According to r2SCAN, Cu2RhSe4 [P2/m] has a lattice parameter a of 5.993 angstrom, a lattice parameter b of 3.836 angstrom, a unit-cell parameter c of 6.375 angstrom, a mass density of 6.758 g cm⁻³, an average nearest-neighbor distance of 2.386 angstrom and a conventional unit-cell parameter β of 113.8 deg.

At the HSE06 level, Ge substituting for Sn in ZnSnO3 [R32] (12.5% Ge) shows a lattice parameter a of 5.237 angstrom, a unit-cell parameter c of 14.12 angstrom, an average of the 6 shortest interatomic distances from the doping site of 1.928 angstrom and a ΔV_atom/V_atom of -1.713 %.

According to HSE06, P_N (site 4 of 8) in orthorhombic YSc6GaN8 [#25] (1 in every 16 substituted) has a lattice parameter a of 4.577 angstrom, a lattice parameter b of 4.592 angstrom, a unit-cell parameter c of 9.176 angstrom, an average of the 6 shortest interatomic distances from the doping site of 2.431 angstrom and a ΔV_atom/V_atom of 4.169 %.

According to r2SCAN, tetragonal BaIrSnGe [#129] has a lattice parameter a of 4.223 angstrom and a unit-cell parameter c of 12.13 angstrom.

According to r2SCAN, tetragonal Ca6TaO8 [#139] has a lattice parameter a of 6.706 angstrom and a unit-cell parameter c of 9.482 angstrom.

At the rVV10 level, orthorhombic TaW3Se6Te2 [#25] shows a lattice parameter a of 3.451 angstrom, a lattice parameter b of 13.43 angstrom and a unit-cell parameter c of 5.981 angstrom.

According to r2SCAN, Nb substituting for Hf in Hf2MnCo3 [P63/mmc] (1 in 12) (remark: not the ground state) has a lattice parameter a of 4.976 angstrom, a unit-cell parameter c of 7.830 angstrom, an average of the 16 shortest interatomic distances from the doping site of 2.897 angstrom and a ΔV_atom/V_atom of -0.388 %.

At the r2SCAN level, triclinic Na2MgH4Se2O10 [#2] shows a lattice parameter a of 5.531 angstrom, a lattice parameter b of 5.920 angstrom and a unit-cell parameter c of 7.191 angstrom.

According to r2SCAN, Zn_Sn in cubic Rh3Sn [#221] (1 in every 8 substituted) has a lattice parameter a of 3.909 angstrom, an average of the 12 shortest interatomic distances from the doping site of 2.728 angstrom and a ΔV_atom/V_atom of -1.151 %.

At the r²SCAN+D3(BJ) level, Au_Se (site 2 of 2) in γ-InSe [#160] (1 in every 14 substituted) shows a lattice parameter a of 4.018 angstrom, a unit-cell parameter c of 24.72 angstrom, an average of the 3 shortest interatomic distances from the doping site of 2.737 angstrom and a ΔV_atom/V_atom of -2.863 %.

At the r2SCAN level, P_As in orthorhombic HfRhAs [#62] (1 in every 8 substituted) shows a lattice parameter a of 6.563 angstrom, a lattice parameter b of 3.883 angstrom, a unit-cell parameter c of 7.547 angstrom, an average of the 9 shortest interatomic distances from the doping site of 2.597 angstrom and a ΔV_atom/V_atom of -0.903 %.

At the r2SCAN level, S_Se in rhombohedral La2RhSe [#166] (1 in every 7 substituted) shows a lattice parameter a of 4.176 angstrom, a unit-cell parameter c of 21.92 angstrom, an average of the 6 shortest interatomic distances from the doping site of 3.080 angstrom and a ΔV_atom/V_atom of -0.687 %.

According to r2SCAN, Ir_In in hexagonal InGaO3 [#194] (1 in every 8 substituted) has a lattice parameter a of 3.312 angstrom, a unit-cell parameter c of 11.99 angstrom, an average of the 6 shortest interatomic distances from the doping site of 2.082 angstrom and a ΔV_atom/V_atom of -0.979 %.

According to r2SCAN, Zn substituting for As (site 1 of 3) in Ba2AuCu3As4 [C222] (1 in 12) has a lattice parameter a of 6.349 angstrom, a lattice parameter b of 6.332 angstrom, a unit-cell parameter c of 10.29 angstrom, an average of the 4 shortest interatomic distances from the doping site of 2.597 angstrom and a ΔV_atom/V_atom of -0.121 %.

According to PBEsol, SmOs2 [P63/mmc] has a lattice parameter a of 5.294 angstrom, a unit-cell parameter c of 8.788 angstrom, a mass density of 16.53 g cm⁻³, an average nearest-neighbor distance of 2.777 angstrom and a shortest interatomic distance of 2.587 angstrom. Measurements on it find a = 5.336, c = 8.879 Å (C14).

According to r2SCAN, rhombohedral Pd3AuSb8 [#148] has a lattice parameter a of 9.285 angstrom, a unit-cell parameter c of 11.40 angstrom, a mass density of 8.722 g cm⁻³, an average nearest-neighbor distance of 2.706 angstrom and a shortest interatomic distance of 2.693 angstrom.

According to r²SCAN+D3(BJ), beta-GaS has a lattice parameter a of 3.577 angstrom and a unit-cell parameter c of 15.48 angstrom. Experiment gives it a = 3.587, c = 15.492 Å (quoted experimental value).

According to r2SCAN, Ca2Cu3Ga [P63/mmc] has a lattice parameter a of 5.355 angstrom and a unit-cell parameter c of 8.541 angstrom.

At the r2SCAN level, Mg2ZrTiN4 [P2/m] shows a lattice parameter a of 5.368 angstrom, a lattice parameter b of 3.120 angstrom and a unit-cell parameter c of 5.392 angstrom.

According to r2SCAN, monoclinic PbSnSeTe [#10] has a lattice parameter a of 7.685 angstrom, a lattice parameter b of 4.435 angstrom, a unit-cell parameter c of 7.694 angstrom and a conventional unit-cell parameter β of 109.4 deg.

At the r2SCAN level, Na_Ca in tetragonal BaCaMn2O5 [#123] (1 in every 4 substituted) (remark: not the ground state) shows a lattice parameter a of 3.854 angstrom, a unit-cell parameter c of 7.516 angstrom, an average of the 8 shortest interatomic distances from the doping site of 2.510 angstrom and a ΔV_atom/V_atom of -1.110 %.

At the PBEsol level, orthorhombic Fe3RhPd2 [#65] shows a lattice parameter a of 3.782 angstrom, a lattice parameter b of 11.40 angstrom, a unit-cell parameter c of 3.655 angstrom, a mass density of 10.18 g cm⁻³, an average nearest-neighbor distance of 2.623 angstrom and a shortest interatomic distance of 2.616 angstrom.

According to PBEsol, InTaO4 [Cmmm] has a lattice parameter a of 6.761 angstrom, a lattice parameter b of 6.991 angstrom and a unit-cell parameter c of 3.135 angstrom.

At the r2SCAN level, Mo substituting for Si in Fe5Si3 [P63/mcm] (1 in 12) (remark: doubtful) shows a lattice parameter a of 6.745 angstrom, a unit-cell parameter c of 4.675 angstrom, an average of the 11 shortest interatomic distances from the doping site of 2.521 angstrom and a ΔV_atom/V_atom of 1.683 %.